{"formula": "ordered Al0.25Ga0.75P", "sg": "P-43m, no. 215", "xc": "GW (G0W0 from PBE)", "theoretical smallest valence-to-conduction band gap at the same k-point [eV]": 2.071}
{"formula": "LiBSiS4", "sg": "I-4, no. 82", "xc": "DFT-PBEsol", "theoretical smallest valence-to-conduction band gap at the same k-point [eV]": 2.915}
{"formula": "Bi2WO6 (bismuth tungstate)", "sg": "Aea2, no. 41", "case": "ε_[001] = -1.6%, uniaxial", "xc": "HSE06@PBE", "theoretical smallest valence-to-conduction band gap at the same k-point [eV]": 3.243}
{"formula": "SrHfO3 (strontium hafnate)", "sg": "Cmcm, no. 63", "experimental value": "SrHfO3 (Pnma): band gap 6.1 eV (film, spectroscopic ellipsometry)", "xc": "HSE06@PBE", "theoretical smallest valence-to-conduction band gap at the same k-point [eV]": 5.744}
{"formula": "HfMoO5", "sg": "Pm", "case": "-1.5% uniaxial strain along [100]", "xc": "PBE0@PBE", "theoretical smallest valence-to-conduction band gap at the same k-point [eV]": 3.045}
{"formula": "ordered GaSe0.75S0.25", "sg": "P3m1, no. 156", "case": "ε_[1-100] = +2%, uniaxial", "xc": "PBEsol+D3(BJ)", "theoretical smallest valence-to-conduction band gap at the same k-point [eV]": 0.667}
{"formula": "LaYSc2O6", "sg": "R32, no. 155", "xc": "rSCAN", "theoretical smallest valence-to-conduction band gap at the same k-point [eV]": 4.514}
{"formula": "Rb5PH2", "sg": "P4/mmm", "xc": "DFT-r2SCAN", "theoretical smallest valence-to-conduction band gap at the same k-point [eV]": 0.523}
{"formula": "2H-copper indium oxide", "xc": "r2SCANh", "theoretical smallest valence-to-conduction band gap at the same k-point [eV]": 2.182}
{"formula": "Ca2OsH6", "sg": "Fm-3m, no. 225", "case": "(110) biaxial strain, ε∥ = +2%, ε⊥ = 0", "xc": "DFT-HSE06", "theoretical smallest valence-to-conduction band gap at the same k-point [eV]": 3.986}
{"formula": "Sr2CaTi2O7", "sg": "I4mm, no. 107", "xc": "DFT-PBE", "theoretical smallest valence-to-conduction band gap at the same k-point [eV]": 2.180}
{"formula": "AgAlTe2 (silver aluminum telluride)", "sg": "I-42d, no. 122", "experimental value": "band gap 2.27 eV (300 K, room-temperature measurement quoted from Tell et al.)", "xc": "rev-vdW-DF2", "theoretical smallest valence-to-conduction band gap at the same k-point [eV]": 1.237}